Computed values

Ge3Si [R3m], -2.4% biaxial strain in the (11-20) plane | HSEsol | computed lowest direct band-gap energy E_dir 0.808 eV
body-centered cubic Mo | PET-OMat-S (machine-learned potential) | Voigt–Reuss–Hill shear modulus 110.2 GPa | isotropic Young's modulus in the Voigt–Reuss–Hill (VRH) scheme 287.7 GPa | C11 434.9 GPa | C12 152.1 GPa | C44 93.22 GPa | Poisson's ratio (Voigt–Reuss–Hill average) 0.305; vs measured: shear modulus = 117 GPa (297 K), Young's modulus = 324 GPa (wire), C11 = 465 GPa (bcc, single crystal), C12 = 172 GPa (single crystal, 293 K), C44 = 109 GPa (bcc, single crystal), Poisson's ratio = 0.32
rock-salt NaCl, uniaxial strain ∥ [001]: +2%, transverse dimensions constant | revPBE | lowest zone-center optical phonon frequency (negative if imaginary) 105.8 cm⁻¹
wurtzite InN [P63mc], -1.5% uniaxial strain along [0001] | LAK | ΔE vs. the undeformed cell 1.742 meV per atom | σ_uniaxial (tensile > 0) -2.265 GPa
hafnium zirconium titanium nitride (HfZrTi4N6) [C2/m], ε_[001] = +2.4%, uniaxial | SevenNet-0 (machine-learned potential) | volume 10.5 A^3/atom
Ruddlesden–Popper Li2SrNb2O7 [I4/mmm], ε_[001] = +1%, uniaxial | HSE06@PBE | computed band gap Eg 3.49 eV
MnBi intermetallic [P6_3/mmc] | DFT (PBEsol) | net magnetic moment μ 1.67 μ_B/atom; vs measured: saturation moment per atom = 1.98 μB (low-temperature phase)
strontium copper nickel arsenide (SrCuNiAs2) [I-4m2] | DFT (PBEsol) | mean density of states in a window of roughly ±0.2 eV centred on EF 0.379 states/eV per atom
vanadium niobium oxide (VNbO4) [I-4m2], uniaxial strain ∥ [001]: -2.25%, transverse dimensions constant | DFT (PBE) | net magnetic moment μ 0.31 μ_B/atom
Sn2GeSiO8 [C2], biaxial ε∥ = -0.5%, (001) plane | DFT (PBEsol) | volume 15.7 A^3/atom
gold cobalt indium sulfide (AuCo4InS8) [F-43m], P = 4 GPa | WC | computed band gap Eg 0.45 eV
Fe6Co5Ni intermetallic [Cmmm], biaxial ε∥ = -1%, (001) plane | DFT (r2SCAN) | mean density of states in a window of roughly ±0.4 eV centred on EF 0.620 states/eV per atom | spin polarisation in the vicinity of the Fermi level -57.49 % | highest spin moment of any atom 3.076 Bohr magnetons | ΔE vs. the undeformed cell 1.596 meV per atom | direction-averaged in-plane stress σip (positive for tension) -2.247 GPa
rhombohedral LaGaO3 [R-3c], biaxial ε∥ = +2.4%, (0001) plane | GW (G₀W₀@PBE) | computed band gap Eg 4.34 eV; vs measured: unstrained LaGaO3 (orthorhombic perovskite, Pnma): band gap = 4.4 eV
SnGeSi4 [Imm2] | PET-MAD-S 1.6 (machine-learned potential) | lowest zone-center optical phonon frequency (negative if imaginary) 82.27 cm⁻¹
Ta4AlC3 [P63/mmc], +1.2% biaxial strain in the (0001) plane | DFT (r2SCAN) | strain perpendicular to the (0001) plane -0.832 %
MoSTe [R3m], biaxial ε∥ = +1.5%, (0001) plane | DFT (LDA) | ΔE vs. the undeformed cell 6.204 meV per atom | direction-averaged in-plane stress σip (positive for tension) 3.180 GPa
yttrium vanadium oxide (Y3VO7) [C222_1] | PBE+U | volume 13.0 A^3/atom
lithium silver bromide (LiAg3Br4) [C2/m] | DFT (PBE) | lattice constant a 13.56 Å | b 4.085 Å | unit-cell parameter c 7.100 Å | density ρ 5.573 g cm⁻³ | average nearest-neighbor distance ⟨dNN⟩ 2.860 Å | lattice angle β of the conventional cell 99.94 degrees
praseodymium cadmium titanium oxide (Pr2CdTiO6) [Fm-3m], using the Pr2CoTiO6 cell parameters | DFT (PBEsol) (remark: doubtful) | density of states at the Fermi level 2.216 states/eV per atom | spin polarisation in the vicinity of the Fermi level 97.15 %
tungsten vanadium phosphide (WV3P4) [P-3m1] | PET-MAD-S 1.6 (machine-learned potential) | K0 188 GPa
rock-salt SrO, ε_[001] = -2%, uniaxial | HSE06@PBE | computed band gap Eg 4.90 eV; vs measured: unstrained SrO (Fm-3m): band gap = 6.0 eV
Cu3TaAs2I2 [Cm] | PET-OMat-S (machine-learned potential) | volume 25.4 A^3/atom
Pt3Ag intermetallic [Pm-3m] | DFT (LDA) | ⟨vF⟩ 4.422 10⁵ m/s
Al3N2P [P3m1] | DFT (PBE) | E_form -0.80 eV atom⁻¹
NbNO [I4_1md], P = 4 GPa | PBE0@PBE | computed lowest direct band-gap energy E_dir 3.450 eV; vs measured: NbNO (P21/c): band gap = 2.1 eV (film)
tungsten sulfide (WS2), isolated sheet, biaxial strain ε∥ = +1% | rev-vdW-DF2 | WF 5.86 eV
tantalum niobium molybdenum selenide (TaNbMo2Se8), isolated sheet, uniaxial strain of +0.75% in the sheet plane, transverse to the shortest primitive vector | SevenNet-l3i5 (machine-learned potential) | ΔE vs. the undeformed cell 0.381 meV per atom | uniaxial stress (tension positive) 0.483 N/m
barium silver oxide (BaAg2O2) [I4_1/amd], +1% (110) biaxial strain, out-of-plane dimension fixed | PW91 (remark: doubtful: the differences between the cells may be largely numerical noise or rounding) | mh* (harmonic average over directions) 0.707 m0
In2SSe2 [P3m1] | PBE+D3(BJ) | lattice constant a 3.912 Å | unit-cell parameter c 9.242 Å | density ρ 5.689 g cm⁻³ | average nearest-neighbor distance ⟨dNN⟩ 2.663 Å | shortest In–neighbor distance in the first coordination shell 2.551 Å | maximum first-shell bond length around indium 2.934 Å
Li4ZrCO6 [C2], P = 16 GPa | DFT (r2SCAN) | computed band gap Eg 4.91 eV
Fe3Cu5 [Pmm2] | MACE-MPA-0 (machine-learned potential) (remark: without LO-TO splitting) | highest Γ-point phonon frequency 239 cm⁻¹
8H-SiC | DFT (PBEsol) | E_form -0.27 eV atom⁻¹; vs measured: SiC (cubic, beta, F-43m): formation enthalpy = -65.3 kJ/mol, or -0.338 eV/atom (298.15 K)